| formula | symmetry | case | method | remark | calculated smallest direct gap [eV] | observed |
|---|---|---|---|---|---|---|
| Ge3Hf3N8 | Pm | - | PBE0@PBE | - | 3.662 | - |
| AlCl3 | C2/m | -1% uniaxial strain along [010] | PBE0 | - | 7.438 | - |
| BaB2ZrO6 | R-3 | -1% biaxial strain in the (0001) plane | PBE | - | 4.580 | - |
| Mg2SnGeO6 | R3 | - | PBE+U+D3 | - | 2.685 | - |
| BaSnZr2O6 | Pmm2 | under biaxial strain of -1% in the (001) plane | PBEsol | - | 2.966 | - |
| Al7Ga2P3As6 | Cm | ε_[100] = -1.5%, uniaxial | HSE06@PBE | - | 2.472 | - |
| Bi4SSeTe4 | C2/m | - | rSCAN | - | 0.292 | - |
| GeSe | Pnma | in the GeS lattice | HSE06 | doubtful: the step to a band edge, which was taken from another method's bands, may not hold here | 0.776 | unstrained GeSe (Pnma): smallest direct gap 1.15 eV (single crystal, room-temperature absorption) |
| Ag3LiS2 | Ibam | +1.5% uniaxial strain along [100] | PBE0@PBE | - | 3.112 | - |
| PbSiC2 | P3m1 | -1.5% equibiaxial strain in (10-10), other strain components zero | HSE06@PBE | - | 1.580 | - |
| WMoTe4 | - | freestanding sheet | PBEsol | - | 1.182 | - |
| ZnSnH6 | Imma | - | revPBE+D3 | - | 1.490 | - |
| Cd3HgSe4 | Pm | - | B3LYP | - | 1.175 | - |
| InGa2BN4 | P3m1 | 12 GPa | r2SCAN | - | 1.407 | - |
| Zn3InAlO6 | R3m | under biaxial strain of -1% in the (0001) plane | LDA | - | 1.332 | - |
| BaCa2Sb2 | Cmc21 | - | HSE06@PBE | - | 1.046 | - |
| alpha-cristobalite SiO2 | P43212 | 10 GPa | HSEsol | - | 7.615 | SiO2 (P42/mnm) at ambient pressure: optical gap 8.75 eV (single crystal, 290 K, optical absorption threshold) |
| In4AlBN6 | P3m1 | 16 GPa | PBEsol | - | 0.147 | - |
| Al2PAs | P3m1 | in the Ga2PAs lattice | PBEsol0 | - | 3.550 | - |
| LaAlS3 | I-4m2 | on the lattice of LaAlSe3 | PBEsol | - | 0.425 | - |
| WMoS4 | P-6m2 | under biaxial strain of -1% in the (0001) plane | GFN1-xTB (tight binding) | doubtful: it relaxed to a cell whose proportions differ from the given one's by over 8% | 1.246 | unstrained WMoS4 (alloy, P63/mmc): smallest direct gap 1.92 eV (80 K, reflectance) |
| SnZrO3 | R3m | - | r2SCAN | - | 3.201 | - |
| Ba2InNbO6 | Amm2 | - | PBE | - | 2.811 | - |
| cubic CaTiO3 | Pm-3m | - | revTPSS | - | 2.431 | CaTiO3 (orthorhombic perovskite, Pnma): smallest direct gap 3.5 eV (Gamma-Gamma, approximate) |
| AlBP2 | - | freestanding sheet | LDA | - | 1.707 | - |
| PtPdSe2S2 | P21 | -1.5% uniaxial strain along [100] | HSE06 | - | 1.708 | - |
| GaTe | R3m | - | PBE+D3 | doubtful: the gap is so narrow that the bands may be crossed or inverted | 0.440 | GaTe (P63/mmc): smallest direct gap 1.45 eV (film, optical transmission) |
| Be2C | Fm-3m | - | GW (G₀W₀@PBE) | - | 5.311 | - |
| Mo3Se5S | - | freestanding sheet | PBE | - | 1.476 | - |
| phenacite-type Ge3N4 | - | ε_[0001] = +3%, uniaxial | PBEsol | doubtful | 1.857 | - |
| HfWO5 | I4mm | 20 GPa | HSE06 | - | 2.868 | - |
| SnSiO4 | C2221 | - | HSE06@PBE | - | 4.859 | - |